Simulation summary

PBE0 predicts that tetragonal KN3 (space group I4/mcm) has a calculated lowest direct bandgap of 6.28 eV. When NiP2 (C2/c) is measured, the optical gap is 0.73 eV (300 K, direct). r²SCAN predicts that monoclinic nickel diphosphide has a calculated lowest direct bandgap of 0.54 eV. LDA predicts that Ca3Cr2Si3O12 (space group Ia-3d) has a calculated lowest direct bandgap of 2.01 eV. HSE06 predicts that K2O2 (space group Cmce) has a calculated lowest direct bandgap of 4.11 eV. QSGW gives NaB15 (space group Imma) (on the HSE06 structure) a calculated lowest direct bandgap of 1.00 eV. Experimentally, LaAlO3 (R-3c) has a band gap of 5.6 eV (perovskite). HSE06+D3 gives rhombohedral perovskite lanthanum aluminum oxide a calculated lowest direct bandgap of 5.45 eV. QSGW with the vertex predicts that rhombohedral Sb2Te3 (space group R-3m) (on the r2SCAN+rVV10 structure) has a calculated lowest direct bandgap of 0.48 eV. r²SCAN0 gives trigonal calcium diiodide (space group P-3m1) (at the r2SCAN+rVV10 geometry) a calculated lowest direct bandgap of 6.29 eV. G0W0@HSE06 gives orthorhombic Ba3Dy2P4S16 (space group Pbcn) (at the r2SCAN geometry) (remark: 4f levels left out) a calculated lowest direct bandgap of 4.36 eV. Measurements on CoAs3 (Im-3) find a band gap of 0.18 eV (polycrystal, approximate, thermal activation, hot-pressed, Hall coefficient vs temperature). PBE0 predicts that skutterudite CoAs3 (space group Im-3) has a calculated lowest direct bandgap of 1.19 eV. In experiments on TiO2 (P42/mnm), the smallest direct gap is 3.2 eV (rutile). MS2 gives rutile TiO2 (space group P42/mnm) a calculated lowest direct bandgap of 2.20 eV. LC-ωPBE gives monoclinic RbInS2 (rubidium indium sulfide) (space group C2/c) (at the r2SCAN+rVV10 geometry) a calculated lowest direct bandgap of 8.26 eV. HSE06 gives monoclinic BaTe4O9 (space group C2/c) a calculated lowest direct bandgap of 4.50 eV. Experiment gives AuTeI (P21/c) an optical gap of 0.9 eV (approximate value, spectral reflectance). r²SCAN0 gives monoclinic AuTeI (space group P21/c) (at the r2SCAN+rVV10 geometry) a calculated lowest direct bandgap of 2.14 eV. Experimentally, SmScO3 (Pnma) has an optical gap of 5.55 eV (from extrapolating the direct absorption edge, at an unstated temperature, by spectroscopic ellipsometry, on a film). revPBE gives perovskite samarium scandium oxide (remark: 4f levels left out) a calculated lowest direct bandgap of 4.42 eV. Experiment gives MnPSe3 (R-3) a band gap of 2.27 eV (rhombohedral van der Waals layered, optical absorption). G0W0@r²SCAN+U gives MnPSe3 (space group R-3) (on the r2SCAN+rVV10 structure) a calculated lowest direct bandgap of 2.98 eV. Measurements on Ag2WO4 (Pnn2) find an optical gap of 3.22 eV (at an unstated temperature, on a commercial sample). an optimally tuned hybrid with spin-orbit coupling predicts that orthorhombic silver tungsten oxide (space group Pnn2) (single point on the HSE06 geometry) has a calculated lowest direct bandgap of 4.69 eV. revTPSS gives Cs2AgVS4 (space group Fddd) a calculated lowest direct bandgap of 1.68 eV. AM05 predicts that Na2O2 (space group P-62m) has a calculated lowest direct bandgap of 2.36 eV. In experiments on ZnO (P63mc), the band gap is 3.44 eV (wurtzite, direct, low temperature). HLE17 gives wurtzite ZnO (space group P63mc) (on the r2SCAN structure) a calculated lowest direct bandgap of 2.32 eV. Experiment gives CdFe2O4 (alloy, Fd-3m) a smallest direct gap of 2.1 eV (film, 130 nm, optical absorption). r²SCANh gives spinel CdFe2O4 (space group Fd-3m) (on the r2SCAN+U structure) a calculated lowest direct bandgap of 2.90 eV. As measured, CrSi2 (P6222) has a smallest direct gap of 0.67 eV (optical absorption). HSE06 predicts that hexagonal chromium disilicide has a calculated lowest direct bandgap of 1.62 eV. Experimentally, Si (Fd-3m) has a smallest direct gap of 3.5 eV (single crystal, approximate). HSE06 with spin-orbit coupling predicts that elemental silicon (at the r2SCAN geometry) has a calculated lowest direct bandgap of 3.27 eV. Experiment gives Li2In2SiS6 (Cc) a band gap of 3.61 eV (powder). DD-r²SCANH with spin-orbit coupling gives monoclinic Li2In2SiS6 (space group Cc) (at the r2SCAN geometry) a calculated lowest direct bandgap of 3.99 eV.